NbRuIrCu in Pmmm, orthorhombic by LDA -> volume per atom 13.7 Å^3/atom
MgScIrPt in F-43m, cubic by PBEsol -> volume per atom 15.8 Å^3/atom
NaSrCO$_{3}$F in P-6m2, hexagonal by PBEsol -> volume per atom 15.3 Å^3/atom
Ga$_{2}$AlPAs$_{2}$ in I-4m2, tetragonal by PBEsol -> volume per atom 21.9 Å^3/atom
TlHfS2Cl in P21/m by LDA -> volume per atom 24.0 Å^3/atom
CdZnSSe in P-4m2, tetragonal by PBEsol -> volume per atom 23.4 Å^3/atom
Mg$_{3}$Sc$_{4}$Zr in P4/mmm, tetragonal by MS-B86bl -> volume per atom 24.1 Å^3/atom
SnO$_{2}$ in P4$_{2}$/nmc, tetragonal by SevenNet-0 (machine-learned potential) -> volume per atom 12.0 Å^3/atom [measured: SnO2 (P42/mnm): volume = 11.91 Å³/atom (diffraction)]
Al$_{6}$P$_{2}$As$_{3}$Sb in P-4m2, tetragonal by LDA -> volume per atom 22.4 Å^3/atom
CsLiCdS$_{2}$ in P3m1, trigonal by PBEsol -> volume per atom 25.2 Å^3/atom
B2 FeAl by AM05 -> volume per atom 11.5 Å^3/atom [measured: volume = 12.32 Å³/atom (diffraction)]
TaAu$_{2}$ in P6/mmm, hexagonal by PBEsol -> volume per atom 16.8 Å^3/atom
Cu2ZnSnSeSTe2 in Cm by MACE-MPA-0 (machine-learned potential) -> volume per atom 25.8 Å^3/atom
ZrSeTe in P-3m1, trigonal by LDA -> volume per atom 25.5 Å^3/atom
Ta$_{2}$NbAl$_{9}$ in Fmmm, orthorhombic by r2SCAN -> volume per atom 15.7 Å^3/atom
LuCuSi in P6$_{3}$/mmc, hexagonal by r²SCAN+SOC -> volume per atom 17.3 Å^3/atom [measured: volume = 17.33 Å³/atom (diffraction)]
CsNa$_{2}$YCl$_{6}$ in R3, rhombohedral by LDA -> volume per atom 26.8 Å^3/atom
AlNi2Cu3 in P6/mmm by PET-OMat-S (machine-learned potential) -> volume per atom 12.9 Å^3/atom
Ca$_{2}$HfZrP$_{4}$ in P2/m, monoclinic by r2SCAN -> volume per atom 21.1 Å^3/atom
ordered InAs$_{0.4}$Sb$_{0.6}$ in Imm2, orthorhombic, -3% biaxial strain in the (001) plane by LDA -> volume per atom 30.5 Å^3/atom
Cu$_{2}$Si in P4/nmm, tetragonal by r2SCAN -> volume per atom 12.7 Å^3/atom
SnGe2Si5 in Pmm2, -1.2% biaxial strain in the (100) plane by r2SCAN -> volume per atom 22.0 Å^3/atom
diamond-cubic Ge in Fd-3m, cubic, at 1 GPa by PET-OMAD-S (machine-learned potential) -> volume per atom 22.5 Å^3/atom [measured: Ge (Fd-3m) at ambient pressure: volume = 22.64 Å³/atom (298 K, diffraction)]
Mn$_{4}$Zn$_{3}$GaGe$_{4}$ in Amm2, orthorhombic by r2SCAN -> volume per atom 14.9 Å^3/atom
ZrMoS$_{4}$ in Pmmn, orthorhombic, +2.4% uniaxial strain along [100] by GFN1-xTB (tight binding) (remark: doubtful: it relaxed to a cell whose proportions differ from the given one's by over 8%) -> volume per atom 19.7 Å^3/atom
bct Si in I4/mmm, tetragonal, -0.75% uniaxial strain along [001] by spline MEAM (force field) -> volume per atom 20.7 Å^3/atom [measured: unstrained Si (Fd-3m): volume = 20.02 Å³/atom (diffraction)]
PbGeO$_{4}$ in I-4m2, tetragonal by r2SCAN -> volume per atom 13.1 Å^3/atom
HfTiTe4 in P2/m, at 6 GPa by optB88-vdW -> volume per atom 26.3 Å^3/atom
GaAl3As3Sb in Cm, -0.5% biaxial strain in the (100) plane by r2SCAN -> volume per atom 24.1 Å^3/atom
NaAlSTe in I2$_{1}$2$_{1}$2$_{1}$, orthorhombic by PET-OMAD-S (machine-learned potential) -> volume per atom 26.8 Å^3/atom
PbCdSnS$_{3}$ in P3m1, trigonal by r2SCAN -> volume per atom 23.8 Å^3/atom
K$_{4}$SiGeP$_{4}$ in I222, orthorhombic by PBEsol -> volume per atom 27.2 Å^3/atom